AuCu5 (Pmmn, no. 59) (ε_[001] = -1.5%, uniaxial) was studied in r2SCAN, where its lattice constant a equals 3.665 Å, its lattice constant b equals 7.892 Å, its lattice constant c equals 5.185 Å, its density equals 11.40 g/cm³, its mean distance to the nearest neighbour equals 2.528 Å and its shortest distance from Au to its first shell of neighbours equals 2.578 Å.
Ca3V2O8 (C2/m) (-2.25% uniaxial strain along [010]) was studied in r2SCAN, where its lattice constant a equals 9.876 Å, its lattice constant b equals 5.382 Å, its lattice constant c equals 6.925 Å, its density equals 3.478 g/cm³, its mean distance to the nearest neighbour equals 1.845 Å and its shortest distance from V to its first shell of neighbours equals 1.687 Å. In experiments on unstrained Ca3V2O8 (II, trigonal, R3c), the density is 3.172 g/cm³.
BaCuP2Sr (Cmc2_1, no. 36) (ε_biax = +1% in the (001) plane) was studied in r2SCAN, where its lattice constant a equals 4.182 Å, its lattice constant b equals 17.81 Å, its lattice constant c equals 7.359 Å, its density equals 4.246 g/cm³, its mean distance to the nearest neighbour equals 2.644 Å and its shortest distance from Sr to its first shell of neighbours equals 3.088 Å.
Within r2SCAN, Cd2Co2La4Zn (Pm, no. 6) (ε_biax = -3% in the (001) plane) is found to have a lattice constant a of 7.321 Å, a lattice constant b of 3.741 Å, a lattice constant c of 8.363 Å, a density of 7.333 g/cm³, a mean distance to the nearest neighbour of 2.735 Å and a shortest distance from Cd to its first shell of neighbours of 2.876 Å.
Co6Rh (C2/m, no. 12) (ε_biax = +1.5% in the (001) plane) was studied in r2SCAN, where its lattice constant a equals 11.05 Å, its lattice constant b equals 2.595 Å, its lattice constant c equals 6.141 Å, its density equals 9.284 g/cm³, its mean distance to the nearest neighbour equals 2.467 Å and its shortest distance from Co to its first shell of neighbours equals 2.448 Å.
Co3Pt2PdNi2 (Pmmm) was studied in r2SCAN, where its lattice constant a equals 3.649 Å, its lattice constant b equals 3.690 Å, its lattice constant c equals 7.513 Å, its density equals 12.98 g/cm³, its mean distance to the nearest neighbour equals 2.566 Å and its shortest distance from Pt to its first shell of neighbours equals 2.557 Å.
Tl2InBi3 (P4/mmm) was studied in r2SCAN, where its lattice constant a equals 3.978 Å, its lattice constant c equals 11.95 Å, its density equals 10.11 g/cm³ and its mean distance to the nearest neighbour equals 3.325 Å.
CdHgGe2P3As (P1) was studied in r2SCAN, where its lattice constant a equals 5.781 Å, its lattice constant b equals 5.820 Å, its lattice constant c equals 6.835 Å, its density equals 5.623 g/cm³ and its mean distance to the nearest neighbour equals 2.405 Å.
FeLaSi3 (I4mm, no. 107) (ε_[110] = -4.5%, uniaxial) was studied in r2SCAN, where its lattice constant a equals 4.089 Å, its lattice constant c equals 9.884 Å, its density equals 5.616 g/cm³, its mean distance to the nearest neighbour equals 2.395 Å, its shortest distance from Fe to its first shell of neighbours equals 2.267 Å and its longest distance from Fe to its first shell of neighbours equals 2.271 Å.
Within r2SCAN, palmierite-type Ba3Nb2O8 (ε_biax = -0.5% in the (0001) plane) is found to have a lattice constant a of 6.029 Å, a lattice constant c of 21.43 Å, a density of 5.361 g/cm³, a mean distance to the nearest neighbour of 2.030 Å, a shortest distance from Ba to its first shell of neighbours of 2.574 Å and a longest distance from Ba to its first shell of neighbours of 2.780 Å. Measurements on unstrained Ba3Nb2O8 (R-3m) find a = 6.048, c = 21.289 Å (diffraction).
Ge4La3Pd2 (C2/m, no. 12) (ε_[010] = +1%, uniaxial) was studied in r2SCAN, where its lattice constant a equals 11.42 Å, its lattice constant b equals 4.377 Å, its lattice constant c equals 8.573 Å, its density equals 7.275 g/cm³, its mean distance to the nearest neighbour equals 2.727 Å and its shortest distance from La to its first shell of neighbours equals 3.225 Å.
Within HSE06, AsHgSbSr2 (Cmc2_1, no. 36) (ε_biax = -0.5% in the (001) plane) is found to have a lattice constant a of 4.585 Å, a lattice constant b of 16.91 Å, a lattice constant c of 8.027 Å, a density of 6.111 g/cm³, a mean distance to the nearest neighbour of 2.930 Å and a shortest distance from Hg to its first shell of neighbours of 2.747 Å.
CaPdPO6 (P312) (-1.2% biaxial strain in the (0001) plane) was studied in r2SCAN, where its lattice constant a equals 4.819 Å, its lattice constant c equals 5.041 Å, its density equals 4.479 g/cm³, its mean distance to the nearest neighbour equals 1.796 Å, its shortest distance from P to its first shell of neighbours equals 1.695 Å and its longest distance from P to its first shell of neighbours equals 1.695 Å.
TaNbS (P4mm) was studied in r²SCAN+D3(BJ), where its lattice constant a equals 3.316 Å, its lattice constant c equals 9.179 Å, its density equals 10.06 g/cm³ and its mean distance to the nearest neighbour equals 2.571 Å.
Mo6Nb5Ta (Immm, no. 71) was studied in r2SCAN, where its lattice constant a equals 4.553 Å, its lattice constant b equals 6.443 Å, its lattice constant c equals 13.65 Å, its density equals 10.13 g/cm³, its mean distance to the nearest neighbour equals 2.784 Å and its shortest distance from Ta to its first shell of neighbours equals 2.790 Å.
ordered GeSe0.25Te0.75 (Pm, no. 6) (ε_[100] = -1.6%, uniaxial) was studied in r²SCAN+rVV10, where its lattice constant a equals 4.246 Å, its lattice constant b equals 4.135 Å, its lattice constant c equals 11.93 Å, its density equals 5.977 g/cm³, its mean distance to the nearest neighbour equals 2.736 Å and its shortest distance from Te to its first shell of neighbours equals 2.794 Å.
Within PBEsol, Co2Cu3Pd2 (Imm2, no. 44) (ε_[100] = +2%, uniaxial) is found to have a lattice constant a of 2.667 Å, a lattice constant b of 3.535 Å, a lattice constant c of 18.14 Å, a density of 10.12 g/cm³, a mean distance to the nearest neighbour of 2.528 Å and a shortest distance from Pd to its first shell of neighbours of 2.551 Å.
Al5Ni2Ta (I4/mmm, no. 139) was studied in r2SCAN, where its lattice constant a equals 3.939 Å, its lattice constant c equals 14.16 Å, its density equals 6.550 g/cm³ and its mean distance to the nearest neighbour equals 2.500 Å.
Hf2N4Zr3 (P-3m1, no. 164) (ε_biax = +1.5% in the (0001) plane) was studied in r2SCAN, where its lattice constant a equals 3.268 Å, its lattice constant c equals 13.07 Å, its density equals 9.429 g/cm³, its mean distance to the nearest neighbour equals 2.281 Å, its shortest distance from Hf to its first shell of neighbours equals 2.243 Å and its longest distance from Hf to its first shell of neighbours equals 2.273 Å.
AlCo3Mn2 (Cmmm, no. 65) was studied in PBEsol, where its lattice constant a equals 3.952 Å, its lattice constant b equals 11.87 Å, its lattice constant c equals 2.842 Å, its density equals 7.816 g/cm³, its mean distance to the nearest neighbour equals 2.421 Å and its shortest distance from Al to its first shell of neighbours equals 2.434 Å.
ordered Cd0.8Zn0.2S (I-4m2, no. 119) (ε_biax = -1.6% in the (001) plane) was studied in r2SCAN, where its lattice constant a equals 4.007 Å, its lattice constant c equals 29.80 Å, its density equals 4.687 g/cm³, its mean distance to the nearest neighbour equals 2.481 Å, its shortest distance from S to its first shell of neighbours equals 2.363 Å and its longest distance from S to its first shell of neighbours equals 2.535 Å.
IrNi5 (P-62m, no. 189) (external pressure of 16 GPa) was studied in PBEsol, where its lattice constant a equals 4.252 Å, its lattice constant c equals 4.029 Å, its density equals 12.79 g/cm³, its mean distance to the nearest neighbour equals 2.446 Å, its shortest distance from Ni to its first shell of neighbours equals 2.438 Å and its longest distance from Ni to its first shell of neighbours equals 2.489 Å.
Hf3VS8 (R-3m) was studied in rev-vdW-DF2, where its lattice constant a equals 7.064 Å, its lattice constant c equals 17.80 Å, its density equals 5.457 g/cm³ and its mean distance to the nearest neighbour equals 2.462 Å.
Within r²SCAN+D3(BJ), C3H3BrN2O3 (P2_1/m, no. 11) is found to have a lattice constant a of 6.800 Å, a lattice constant b of 6.207 Å, a lattice constant c of 6.978 Å, a density of 2.297 g/cm³, a mean distance to the nearest neighbour of 1.271 Å and a β of the conventional cell of 106.8 °.